Simulation summary

With r2SCAN meta-GGA, we obtain for Pb7SSe5Te in No. 160 an enthalpy of formation of -0.65 eV atom⁻¹.
Calculations on Hf2Ta3WC6 in No. 164 with HSE06 hybrid DFT (remark: doubtful: it includes the strain energy of another functional's geometry) yield an enthalpy of formation of -0.70 eV atom⁻¹.
Calculations on ordered In2S0.5Se0.5Te2 in No. 6 with rVV10 yield a V/N of 30.2 Å3/atom.
With PET-OMAD-S (machine-learned potential), we obtain for ZrTiMo in No. 156 an enthalpy of formation of 0.00 eV atom⁻¹.
With HSE06 hybrid DFT, we obtain for La3NiAg2 in P4/mmm a calculated energy band gap of 0.00 eV.
With DFT (PBEsol), we obtain for InSbO3 in No. 160 an elastic-constant Debye temperature T_D of 274.7 K.
With rVV10, we obtain for ordered Sn0.75Ge0.25S0.5Se1.5 in No. 156 a V/N of 25.3 Å3/atom.
With HSE06 hybrid DFT, we obtain for ordered Hg0.5Zn0.5Se in No. 33 a V/N of 26.1 Å3/atom.
With PBEsol+D3(BJ), we obtain for BeZnIBr3 in P1 (remark: doubtful: it includes the strain energy of another functional's geometry) a mixing energy relative to BeZnI4 and BeZnBr4 in the I222 structure of 3.402 meV/atom.
With r2SCAN meta-GGA, we obtain for ordered W0.8Mo0.2N in No. 187 a DOS within ~0.2 eV of E_F of 0.542 states/eV per atom.
Measurements on LiNbO3 (R3c) at ambient pressure find a volume of 10.55 Å³/atom (diffraction). Calculations on ferroelectric LiNbO3 in No. 161 (at 6 GPa) with PET-OMat-S (machine-learned potential) yield a V/N of 10.5 Å3/atom.
With PET-OMat-S+D3(BJ) (machine-learned potential), we obtain for LiTiRuAs in No. 216 a longitudinal acoustic velocity (polycrystalline average) of 6.004 km s⁻¹, a shear sound speed (polycrystalline) of 3.215 km s⁻¹ and an elastic-constant Debye temperature T_D of 452.8 K.
Measurements on ZnIn2S4 (R3m) find a = 3.85, c = 37.06 Å (triply primitive hexagonal cell) and a density of 4.42 g/cm³ ((III)a layered polytype). Calculations on 3R-ZnIn2S4 with HSE06+D3 yield a lattice parameter a of 3.880 Å, a c of 36.81 Å, a theoretical density of 4.393 g/cc, an avg. NN distance r_NN of 2.431 Å, a minimum distance from Zn to its nearest neighbors of 2.295 Å and a distance from Zn to its farthest first-shell neighbor of 2.626 Å.
Calculations on BaPt2Zn2 in I4/mmm with DFT (PBEsol) yield an enthalpy of formation of -0.59 eV atom⁻¹.
With r²SCAN+SOC, we obtain for VMo5 in Cmmm a V/N of 15.2 Å3/atom.
With DFT (PBEsol), we obtain for Hf3Zn in No. 221 a Voigt–Reuss–Hill shear modulus of 57.51 GPa, a Hill-averaged Young's modulus of 147.5 GPa, a c11 of 172.2 GPa, a c12 of 83.08 GPa, a c44 of 68.21 GPa and a Voigt-Reuss-Hill Poisson ratio ν_VRH of 0.282.
Calculations on Rh2ZnIn in No. 123 (+2% biaxial strain in the (110) plane) with HSE06 hybrid DFT yield a min. optical phonon freq. at Γ (imag. as negative) of 115.8 cm-1.
With DFT (PBEsol), we obtain for Rb2AuH5 in I4mm a bulk modulus K of 13 GPa.
With DD-RSH-CAM, we obtain for ordered Cd0.75Zn0.25Se in No. 121 a calculated direct band gap of 2.045 eV.
Calculations on CsKH2O2 in P1 with DFT-LDA yield an average high-frequency dielectric constant of 2.828 and a directionally averaged long-wavelength refractive index of 1.682.
With HSE06 hybrid DFT, we obtain for PbGa2Te4 in Cccm a calculated energy band gap of 1.34 eV.
Calculations on Cu2MgSiS2Te2 in No. 42 with DFT (PBEsol) yield a hole conductivity effective mass (directional harmonic mean) of 0.433 m0, a Voigt–Reuss–Hill shear modulus of 23.53 GPa, a Hill-averaged Young's modulus of 62.78 GPa, a maximum phonon frequency at Γ (simulation cell) of 430.8 cm-1, a Voigt-Reuss-Hill Poisson ratio ν_VRH of 0.334 and a longitudinal acoustic velocity (polycrystalline average) of 4.504 km s⁻¹.
With PET-OMat-S+D3(BJ) (machine-learned potential), we obtain for Li6Br2ICl3 in P1 an enthalpy of formation of -1.86 eV atom⁻¹.
With HSE06 hybrid DFT, we obtain for Sr2AgSn3 in No. 8 a V/N of 29.2 Å3/atom.